Calculated properties

Crystal & Symmetry & System & Functional & Remark & Result & experiment \\
\hline
SnGe3 & Pmm2 & (110) surface, 7.1 Å film, hydrogen-capped & r2SCAN+SOC & - & electron affinity χ 3.45 eV & - \\
Cd5HgSe3Te3 & P3m1 & neutral tellurium vacancy defect (Vac_Te) (site 3 of 3), calculated in a cell of 36 atoms & DFT-HSE06 & - & average nearest-neighbor outward relaxation at the defect site -0.545 Å; maximum host-atom displacement 0.930 Å & - \\
AgSnSb & F-43m & (110) slab, d_slab = 9.5 Å & DFT-PBEsol & - & surface energy σ 0.56 J m⁻² & - \\
Sc3Zr & P-6m2 & - & r2SCAN+SOC & doubtful: it includes the strain energy of another functional's geometry & ΔEf 0.00 eV atom⁻¹ & - \\
Sr2Si2S3O3 & Fmmm & - & r2SCAN+D3(BJ) & - & DOS within ~0.4 eV of EF 0.163 states/eV per atom & - \\
Zr4TaN4 & I4/m & neutral tantalum vacancy defect (Vac_Ta), 36-atom supercell, referenced to the pure elements & MACE-MPA-0 (machine-learned potential) & - & E_f 2.12 eV & - \\
GeSi3 & P-4m2 & - & DFT-r2SCAN & - & a-axis length 3.886 Å; lattice parameter c 16.47 Å & - \\
Cu2VSe4 & P-42m & - & rev-vdW-DF2 & - & ΔEf -0.37 eV atom⁻¹ & - \\
TaW4Mo & P-3m1 & (11-20) slab, d_slab = 11.2 Å & DFT-HSE06 & - & DOS within ~0.2 eV of EF 0.480 states/eV per atom & - \\
AuGa2 & Fm-3m & (111) slab, d_slab = 14.0 Å & DFT-r2SCAN & doubtful & vacuum work function 4.35 eV & - \\
Mo4Al3 & I4/mmm & lead-for-aluminum substitution (Pb_Al) (next to 8 Al and 6 Mo), 1 of 15 replaced & vdW-DF3-opt1 & doubtful: it includes the strain energy of another functional's geometry & ΔE_sub 1.95 eV & - \\
KLaIn2Cl6 & R3 & neutral chlorine vacancy defect (Vac_Cl) (site 2 of 2), 30-atom supercell, referenced to the pure elements & DFT-HSE06 & - & E_f 3.85 eV & - \\
La2Ir3NiP4 & P-4m2 & neutral lanthanum vacancy defect (Vac_La), calculated in a cell of 40 atoms & DFT-HSE06 & - & DOS within ~0.4 eV of EF 0.364 states/eV per atom & - \\
ZrV2Ga4 & I4/mmm & - & r2SCAN+D3(BJ)-ATM & - & atomic volume 15.1 Å3/atom & - \\
SrCaNCl & R3m & - & DFT (LDA) & - & conduction-band effective mass 0.58 mₑ & - \\
Fe2Pd9Bi & P4/mmm & silver-for-palladium substitution (Ag_Pd) (site 4 of 4), 1 of 18 replaced & DFT-r2SCAN & - & DOS within ~0.4 eV of EF 0.632 states/eV per atom; spin polarisation of the electronic states near the Fermi level -44.18 %; total spin moment per cell 18.1 μ_B; largest atomic spin magnetic moment 3.648 μ_B & - \\
Ta2CoAl3 & R-3m & hafnium-for-tantalum substitution (Hf_Ta), 1 of 8 replaced & DFT-r2SCAN & - & ΔE_sub -0.08 eV & - \\
In2B2PAs3 & Cm & neutral As vacancy (next to 2 B), 32-atom cell, from the pure elements & DFT-HSE06 & doubtful: it includes the strain energy of another functional's geometry & E_f 0.99 eV & - \\
NbCu2 & I4/mmm & (100) slab, d_slab = 6.8 Å & DFT (LDA) & - & DOS within ~0.2 eV of EF 0.816 states/eV per atom & - \\
auricupride (AuCu3) & - & zinc-for-gold substitution (Zn_Au), 1 of 8 replaced & DFT-r2SCAN & - & ΔE_sub 0.04 eV & - \\
WC-type hafnium monosulfide & - & (11-20) slab, d_slab = 8.4 Å & DFT-r2SCAN & - & calculated energy band gap 0.00 eV & - \\
Ni6In2SnSb & Pmm2 & - & OFR2 & - & DOS within ~0.4 eV of EF 0.620 states/eV per atom & - \\
Ta3Nb2CrC6 & P3m1 & Ni substituting for Cr, 1 in 4 & HSEsol & doubtful: the cell isn't fully relaxed & DOS within ~0.4 eV of EF 0.227 states/eV per atom; spin polarisation of the electronic states near the Fermi level -7.88 %; total spin moment per cell 9.114 μ_B; largest atomic spin magnetic moment 2.394 μ_B & - \\
Co2Ni7 & P-31m & (11-20) slab, d_slab = 6.4 Å & DFT-r2SCAN & - & vacuum work function 4.63 eV & - \\
Nb3B4 & Immm & - & DFT-r2SCAN & - & atomic volume 10.5 Å3/atom & volume = 10.97 Å³/atom (diffraction) \\
Pb3Sn2S2Te3 & Cm & indium-for-tin substitution (In_Sn) (next to 3 S and 3 Te), 1 of 6 replaced & DFT-PBEsol & doubtful & ΔE_sub 0.35 eV & - \\
La4PdPt3P2As2O4 & Fmm2 & - & DFT-PBEsol & doubtful: the cell and its end members may not have kept one structure & mixing energy relative to La2Pd2PAsO2 and La2Pt2PAsO2 in the P4mm structure -5.319 meV atom⁻¹ & - \\
ScAgTiS4 & Imma & gallium-for-titanium substitution (Ga_Ti), 1 of 4 replaced & DFT-r2SCAN & - & a-axis length 7.322 Å; unit-cell parameter b 7.536 Å; lattice parameter c 10.49 Å; ⟨dNN⟩ (dopant site, 6-fold coordination) 2.483 Å; lattice volume change on a per-atom basis 0.096 % & - \\
BaPt2Al2 & P4/nmm & (100) slab, d_slab = 11.1 Å & HSE03+SOC & - & vacuum work function 3.32 eV & - \\
ScHfN & P3m1 & neutral Hf vacancy, 27-atom cell & DFT-r2SCAN & - & DOS within ~0.4 eV of EF 0.661 states/eV per atom & - \\
Cs4CaF5 & I4/m & - & SevenNet-l3i5 (machine-learned potential) & without LO-TO splitting & highest optical phonon frequency at Γ 325 1/cm & - \\
MgZrRhCu & F-43m & Sc substituting for Zr, 1 in 8 & DFT-r2SCAN & - & a-axis length 6.379 Å; ⟨dNN⟩ (dopant site, 8-fold coordination) 2.778 Å; lattice volume change on a per-atom basis -0.202 % & - \\